First-principles data

When Ga₂InSSeTe in Cm is calculated with r2SCAN+rVV10+SOC, the volume is 27.6 Å³ per atom.
Experiment gives unstrained O3Sb2 (Fd-3m) a volume of 17.34 Å³/atom (diffraction). When O₃Sb₂ in P2₁/c (biaxial ε_∥ = -3.6%, (010) plane) is calculated with DFT-LDA, the volume is 15.1 Å³ per atom.
We ran GGA-PBEsol on BrH₂K₃ in P-3m1 and found that its bulk modulus B_0 is 14 GPa.
When Al₂Cu₂PdPtTi₂ in P-4m2 is calculated with GGA-PBEsol, the room-temperature resistivity is 88.1 μΩ cm.
When SrCaAg2Au2Si4 in C222 is calculated with r2SCAN meta-GGA, the density of states N(E) averaged over approximately E_F ± 0.2 eV is 0.264 states/eV per atom.
When Co₂Ga₃Mn in P4/mmm is calculated with DFT-LDA, the calculated band-gap energy is 0.00 eV.
When AlPt₅Sn in P4/mmm is calculated with HSE06 hybrid DFT, the formation energy per atom is -0.70 eV atom⁻¹.
When Pb₂SSeSnTe in Imm2 is calculated with PBEsol+SOC (remark: doubtful: it includes the strain energy of another functional's geometry), the formation energy per atom is -0.38 eV atom⁻¹.
We ran OFR2 on AsBiHf₄Sb₂Ti₄ in Amm2 and found that its calculated band-gap energy is 0.00 eV.
We ran MS2 on zinc-blende CdTe in F-43m (uniaxial [110] strain of -0.8%) and found that its elastic strain energy is -0.108 meV atom⁻¹ and its tension-positive uniaxial stress is -0.322 GPa.
When Cd₂Mg₂STe₃ in Cm (biaxial ε_∥ = -3.6%, (001) plane) is calculated with HSE06 hybrid DFT, the calculated lowest direct band-gap energy E_dir is 1.962 eV.
When AuSbTe in C2/c is calculated with HSE06 hybrid DFT, the calculated band-gap energy is 0.65 eV.